cooperite (platinum(II) sulfide), Pd-for-Pt substitution, on 1 of 16 sublattice sites by r2SCANh+SOC => theoretical largest Eg near the Fermi energy 1.162 eV, theoretical electronic gap between occupied and empty levels 1.162 eV; vs experimental value: undoped PtS (P42/mmc): band gap = 1.4 eV (powder, diffuse reflectance)
ZnInAsSe(11-20) (space group R3m), film thickness 4.2 Å by r2SCAN+SOC (remark: doubtful: it includes the strain energy of another functional's geometry) => E_surf 0.39 J/m^2
TiNiGeSi (space group Pmn2_1) by LDA => density of states N(E) averaged over approximately EF ± 0.2 eV 0.324 states/eV per atom
HfNb3C2N2(010) (space group Cm), film thickness 4.6 Å by PBEsol => density of states N(E) averaged over approximately EF ± 0.2 eV 0.709 states/eV per atom
AgNi2IO6 (space group R3) by PBEsol (remark: doubtful: the moment doesn't fit the electron count, so bands are partly filled on this k-mesh) => max. atomic spin moment ms 1.230 μB
Cr2Ir9Ni (space group P4/mmm), neutral Ni antisite on the Cr site, 48-atom supercell by r²SCAN (remark: doubtful) => density of states N(E) averaged over approximately EF ± 0.4 eV 0.841 states/eV per atom, DOS spin polarization near EF 17.81 %, total spin moment per cell 0.872 μB, max. atomic spin moment ms 2.398 μB
Y2SiSe(10-10) (space group R-3m), film thickness 3.5 Å by HSE06 => theoretical Eg 0.00 eV
MgY2Au (space group P4/mmm), (110) surface, 7.8 Å film by PBEsol => density of states N(E) averaged over approximately EF ± 0.2 eV 1.086 states/eV per atom
CsZn4P3 (space group P4/mmm), K-for-Cs substitution, on 1 of 4 sublattice sites by r2SCAN+SOC => substitution energy 0.25 eV
La2Cu3ZnSn4 (space group P-4m2) by WC => mean atomic volume 21.2 Å^3/atom
Sr2FeAuO6 (space group R-3) by r²SCAN (remark: not the ground state) => max. atomic spin moment ms 3.815 μB
MgNi2Si2 (space group I4/mmm), In-for-Si substitution, on 1 of 10 sublattice sites by PBEsol => substitution energy 1.61 eV